Simulation summary

crystal & symmetry & case & functional & remark & result & measured \\
\hline
ScZr$_{2}$Al & I4/mmm & - & DFT-HSE06 & doubtful: it includes the strain energy of another functional's geometry & ΔE$_{f}$ -0.25 eV per atom & - \\
ZnSi$_{3}$ & P$\bar{6}$m2 & - & BEEF-vdW & - & basal-plane ρλ 4.338 10⁻¹⁶ Ω m²; ρ$_{0λ}$ along c 6.064 10⁻¹⁶ Ω m² & - \\
CoC$_{2}$N$_{2}$S$_{2}$ & C2/m & at 1.5 GPa & PBE0 & doubtful: the run may have ended in a false, metastable or unconverged electronic or spin state & magnetization M 0.14 Bohr magnetons per atom & - \\
Sr$_{2}$SnS$_{4}$ & Ama2 & - & WC & - & calculated bandgap 2.49 eV & - \\
Sc$_{2}$PtAg & P4/mmm & - & SCAN & - & ΔE$_{f}$ -0.97 eV per atom & - \\
BaN6 & P21/m & - & DFT-HSE06 & - & cell length a 5.476 Å; unit cell dimension b 4.404 Å; cell length c 9.699 Å; density ρ 3.183 g/cm3; average nearest-neighbour interatomic distance 1.411 Å; interaxial angle β in the conventional cell 99.10 ° & a = 5.448, b = 4.399, c = 9.613 Å (single crystal, single-crystal X-ray diffraction, on the paper's own axes), density = 3.22 g/cm³ \\
NaSe & R3m & - & DFT-HSE06 & - & cell length a 4.639 Å; cell length c 16.72 Å; density ρ 3.260 g/cm3; average nearest-neighbour interatomic distance 2.695 Å & NaSe (Li2O2 type, P63/mmc): density = 3.35 g/cm³ \\
Ba$_{4}$PbTeSe$_{4}$ & I4/m & - & DFT-r2SCAN & doubtful & average electron effective mass 0.21 m0 & - \\
Sn$_{3}$Ge$_{5}$ & P$\bar{4}$m2 & -1.5% biaxial strain in the (110) plane & DFT-r2SCAN & - & D(E) averaged from about 0.2 eV below to about 0.2 eV above E$_{F}$ 0.027 states/eV per atom; strain energy 4.024 meV/atom; mean in-plane stress (negative in compression) -1.614 GPa & - \\
Sr$_{4}$Br$_{7}$Cl & Pm & - & PET-OMAD-S+D3(BJ) (machine-learned potential) & - & ΔE$_{f}$ -2.46 eV per atom & - \\
Cr$_{3}$W$_{5}$ & Im$\bar{3}$m & - & rMS-RPBEl & - & atomic volume 14.2 A^3/atom & - \\
ZrNbAlC & P$\bar{6}$m2 & - & PET-MAD-S 1.6 (machine-learned potential) & - & lowest optical phonon frequency at Γ (imaginary shown as negative) 79.31 1/cm & - \\